Benchmark for Co2SiO4 (Imma)

Density
- calculated, DFT-r2SCAN: 5.1 g/cm³
- calculated, r2SCAN+U: 5.03 g/cm³
- calculated, DFT-HSE06: 5.05 g/cm³
- expt.: 5.05 g/cm³ (beta (modified spinel))
- expt.: 5.044 g/cm³ (β, wadsleyite type, X-ray density)

Volume
- calculated, DFT-HSE06: 9.86 Å³/atom
- calculated, r2SCAN+U: 9.89 Å³/atom
- calculated, DFT-r2SCAN: 9.77 Å³/atom
- expt.: 9.87 Å³/atom (diffraction)